Calculated properties

Mg2ScAlO5 in R3m, no. 160 / r2SCAN / mass density: 3.37 g/cm3 / energy relative to the most stable decomposition products: 59 meV/atom / energy of cohesion: 6.07 eV per atom
Hg2GaTaO6 in R-3, no. 148 / HSE06 / calculated smallest direct gap: 2.63 eV
Sr2Ti2As2H3 (001) surface in I4/mmm, no. 139 / r2SCAN+rVV10 / specific surface energy: 1.13 J/m^2
CsLuO2 in P2_1/m, no. 11, temperature: 300, carriers: holes, doping: 19 / r2SCAN / POP share of the total hole scattering rate at 300 K (pure crystal): 96 % / DP constant for holes: 0.6 eV / high-frequency dielectric constant used as input to AMSET: 3.8
Si-doped AlGaN (85% Al, [Si] = 10^18 cm⁻³) grown at 1050 °C with Δμ(N) = −1 eV / VASP (PBEsol, Makov-Payne) / log₁₀(n/cm⁻³): 17.78 / donor supersaturation Δμ: -0.174 eV
CsZn2AlS4 in Ima2, no. 46, spin-restricted / r2SCAN+rVV10 / calculated electronic band gap: 3.84 eV
BaGePoO6 in P312 / HSE06 / calculated smallest direct gap: 3.24 eV
dilithium cuprate (Li2CuO2) in Immm, no. 71 / r2SCAN / mass density: 3.73 g/cm3 [expt.: density = 3.68 g/cm³ (single crystal, X-ray diffraction)]
LaPtSi3 (101) surface in I4mm, no. 107 / r2SCAN / specific surface energy: 1.24 J/m^2
gold in copper at −0.8 GPa and 600 °C / VASP (PBE) (remark: positive pressure is hydrostatic tension) / binding energy of a vacancy to the solute: 0.147 eV / solute–vacancy exchange migration energy Em: 0.744 eV / relaxation volume of the impurity atom: 7.40 Å³ / log₁₀[D_solute/(cm² s⁻¹)]: -12.76
model 682703 of the silicon (001) surface with an extra 1 C, 2 Si and 2 H / our DFT code (PBEsol) / ΔE vs. initial structure: -3.50 eV
RhPb2 in I4/mcm, no. 140 / r2SCAN / formation energy: -0.11 eV per atom
BaAlSiH in P3m1, no. 156 / r2SCAN+rVV10 / cell volume per atom: 21.0 Å³ per atom
Tb2PtAl6Si4 in R-3m, no. 166 / r2SCAN / cell volume per atom: 19.4 Å³ per atom [expt.: volume = 19.55 Å³/atom (293 K, diffraction)]
Ni5Al3Si7 in C2, no. 5 / BEEF-vdW / magnetization M: 0.00 Bohr magnetons per atom
HO–Si–CH2–Si(O)(O)–OH surface dimer under +0.5% strain / VASP (PBE, initial state) / O 1s binding energy shift: -0.91 eV / right-atom Si 2p BE shift: 1.44 eV